Calculated properties

Crystal	Space group	System	Functional	Result	expt.
orthorhombic C2 Mo1 Nb1	No. 25	(001) in-plane biaxial strain of +1%	SCAN	density of states within about 0.2 eV of the Fermi level 0.621 states/eV per atom; mean Fermi velocity 3.735 10⁵ m/s; energy relative to the unstrained cell 4.737 meV/atom; mean in-plane stress, positive in tension 6.484 GPa	-
trigonal ordered CdSe0.5Te0.5	No. 156	(0001) in-plane biaxial strain of +1.5%	DFT (PBE)	theoretical band gap 0.23 eV	-
monoclinic Pd3 Pt5 Si8	No. 6	at a pressure of 3 GPa	DFT (PBEsol)	longest distance from Pd to its first shell of neighbours 2.875 Å; change in volume -1.540 %	-
tetragonal Al2 Ir1	No. 123	ε_[110] = +1%, uniaxial	MACE-MPA-0 (machine-learned potential)	volume 17.1 Å³ per atom	-
cubic Lu1 Y1	No. 221	-	WC	density of states within about 0.2 eV of the Fermi level 2.058 states/eV per atom; mean Fermi velocity 2.716 10⁵ m/s	-
cubic Cd1 Li1	No. 227	in the LiAl lattice	DFT (PBEsol)	elastic constant C44 45.87 GPa; Poisson's ratio (Hill average) 0.369	-
Co	Fm-3m	-	DFT (PBEsol)	elastic constant C44 169.0 GPa; largest spin moment on one atom 1.732 μB; Poisson's ratio (Hill average) 0.286; longitudinal speed of sound in a polycrystal 6.564 km/s; transverse speed of sound in a polycrystal 3.592 km/s; elastic Debye temperature 546.1 K	C44 = 92 GPa (298 K), Poisson's ratio = 0.337 (β (fcc), 298 K), Debye temperature = 410 K (cubic); Co (P63/mmc): longitudinal speed of sound = 5.88 km/s (293 K), transverse speed of sound = 3000 m/s; Co (cubic close-packed (fcc), nanocrystalline, Fm-3m): ordered moment = 1.8 μB (film, 21.6 nm, for Co, 300 K, SQUID magnetometry)
monoclinic Co1 Nb2 O9 Sr3	No. 5	-	PBE+U	largest spin moment on one atom 2.730 μB	-